Compound; Space group; Case; Method; Remark; Result; experiment
ordered CdSe₀.₅Te₀.₅; #115; -; DFT-PBEsol; -; atomic volume 31.2 Å3/atom; -
Ce₂O₂S; #164; -; SevenNet-0 (machine-learned potential); -; atomic volume 18.3 Å3/atom; -
bcc Na; -; -; optB86b-vdW; -; "C44 6.12 GPa; Poisson's ratio (Voigt–Reuss–Hill average) 0.342"; C44 4.3 GPa (bcc, single crystal), Poisson's ratio 0.34
rocksalt TlCl; -; -; DFT-PBE; -; atomic volume 34.7 Å3/atom; TlCl (Pm-3m): volume 29.68 Å³/atom (diffraction)
wurtzite ZnS; #186; under uniaxial strain of -1.5% in the [11̄00] direction; DFT-PBE; without LO-TO splitting; maximum zone-center phonon frequency (no LO-TO splitting) 323 cm⁻¹; unstrained ZnS (F-43m): highest zone-centre phonon 277 cm⁻¹ (Raman scattering at room temperature)
SnSSe; #10; under uniaxial strain of +2% in the [001] direction; B3PW91; -; calculated electronic band gap 1.67 eV; SnSSe (alloy, P-3m1): band gap 1.59 eV (nanostructure, diffuse reflectance)
In2O2BrI; P4mm; -; MACE-MPA-0+D3(BJ) (machine-learned potential); without LO-TO splitting; maximum zone-center phonon frequency (no LO-TO splitting) 522 cm⁻¹; -
tungsten molybdenum silicide W₂MoSi₆; #69; under uniaxial strain of +0.8% in the [010] direction; DFT-PBE; -; atomic volume 13.7 Å3/atom; -
intermetallic Y₂PdInSn₄; #123; under uniaxial strain of +1.5% in the [110] direction; DFT-PBEsol; -; "DOS within ~0.2 eV of EF 0.494 states/eV per atom; E_strained − E_unstrained 1.063 meV atom⁻¹; σ_uniaxial (tensile > 0) 0.996 GPa"; -
strontium titanium bismuth oxide Sr₂TiBiO₆; #123; -; vdW-DF2; -; calculated electronic band gap 0.00 eV; -
VOCl; #59; under biaxial strain of -1.6% in the (001) plane; rev-vdW-DF2; -; "DOS within ~0.2 eV of EF 0.816 states/eV per atom; spin polarisation near the Fermi level 100 %; highest spin magnetic moment among all atomic sites 1.868 μB; E_strained − E_unstrained 4.654 meV atom⁻¹; direction-averaged in-plane stress σip (positive for tension) -2.828 GPa"; unstrained VOCl (orthorhombic, Pmmn): ordered moment 1.48 μB (for V, 4 K)
ordered MgS₀.₈Se₀.₂; #8; -; DFT-PBE; -; calculated direct gap Eg,dir 3.062 eV; -
ordered Ge₀.₇₅Si₀.₂₅; #156; -; GFN1-xTB (tight binding); -; atomic volume 23.7 Å3/atom; -
intermetallic LiZrPt₂; #225; -; DFT-PBEsol; -; "lattice parameter along the a axis 6.343 Å; calculated density 12.71 g/cc; mean nearest-neighbor separation 2.747 Å; distance from zirconium to the closest atom in its first coordination shell 2.747 Å; first-shell Zr bond distance (max.) 2.747 Å"; -
hafnium tungsten carbide HfWC; #156; -; PET-OMAD-S (machine-learned potential); -; lowest optical-branch frequency at the BZ center (negative for an imaginary mode) 113.3 cm⁻¹; -
B1 SiC; -; -; PET-OMat-S (machine-learned potential); without LO-TO splitting; maximum zone-center phonon frequency (no LO-TO splitting) 417 cm⁻¹; SiC (3-layer polytype, F-43m): highest zone-centre phonon 795 cm⁻¹ (Raman)
Si-XII; -; -; SCC-DFTB (tight binding); -; atomic volume 18.2 Å3/atom; Si (Fd-3m): volume 20.02 Å³/atom (298 K, diffraction)
ordered Mg₀.₅Zn₀.₅O; #156; under biaxial strain of +1% in the (0001) plane; SevenNet-l3i5 (machine-learned potential); -; atomic volume 12.4 Å3/atom; -
ordered NiGe₀.₁₂₅Si₀.₈₇₅; #6; under uniaxial strain of +3.6% in the [001] direction; DFT-r2SCAN; -; "DOS within ~0.4 eV of EF 0.298 states/eV per atom; σ_uniaxial (tensile > 0) 4.088 GPa"; -
intermetallic Mo₆PtAl; #200; under uniaxial strain of -3% in the [110] direction; DFT-PBEsol; -; "DOS within ~0.2 eV of EF 0.526 states/eV per atom; E_strained − E_unstrained 13.82 meV atom⁻¹; σ_uniaxial (tensile > 0) -9.797 GPa"; -
hafnium zirconium titanium silicide HfZr₂TiSi₈; #8; -; PET-MAD-S 1.6 (machine-learned potential); without LO-TO splitting; maximum zone-center phonon frequency (no LO-TO splitting) 451 cm⁻¹; -
ordered In₀.₅Ga₁.₅O₃; #146; -; DFT-r2SCAN; -; calculated direct gap Eg,dir 2.972 eV; In0.5Ga1.5O3 (alloy, monoclinic beta-Ga2O3 type (dominant), C2/m): band gap 4.55 eV (film)
ordered Sc₀.₇₅In₀.₂₅N; #12; (001) in-plane biaxial strain of -1.5%, no out-of-plane cell relaxation; DFT (LDA); -; average electron effective mass 0.45 mₑ; -
ordered MgS₀.₅Te₀.₅; #156; -; DFT-PBE; -; lowest optical-branch frequency at the BZ center (negative for an imaginary mode) 63.38 cm⁻¹; -
intermetallic NiCu₃; #65; under biaxial strain of +2.4% in the (100) plane; PET-OMat-S (machine-learned potential); -; "E_strained − E_unstrained 11.08 meV atom⁻¹; direction-averaged in-plane stress σip (positive for tension) 6.289 GPa"; -
ordered Ge₀.₂₅Si₀.₇₅; #11; at 3 GPa; GFN1-xTB (tight binding); -; atomic volume 21.8 Å3/atom; -
ordered Ga₀.₅Al₀.₅P; #156; under uniaxial strain of +0.8% in the [0001] direction; DFT-PBE; -; lowest optical-branch frequency at the BZ center (negative for an imaginary mode) 92.56 cm⁻¹; -
KCuO; I4/mmm; -; PBEsol+U; -; calculated electronic band gap 1.67 eV; -
Zn₃PAs; #25; in the Zn₃PSb lattice; DFT-PBEsol; -; DOS within ~0.2 eV of EF 0.158 states/eV per atom; -
tin silicide Sn₅Si₇; #8; under biaxial strain of +2% in the (001) plane; DFT-r2SCAN; -; "E_strained − E_unstrained 9.184 meV atom⁻¹; direction-averaged in-plane stress σip (positive for tension) 2.806 GPa"; -
InGaSTe; #31; under uniaxial strain of +3% in the [100] direction; DFT-PBEsol; -; "directional harmonic mean hole mass ⟨1/mh*⟩⁻¹ 0.414 mₑ; E_strained − E_unstrained 3.933 meV atom⁻¹; σ_uniaxial (tensile > 0) 1.698 GPa"; -
zirconium molybdenum sulfide ZrMoS₄; #187; under uniaxial strain of +1.5% in the [112̄0] direction; GFN1-xTB (tight binding); -; atomic volume 19.6 Å3/atom; -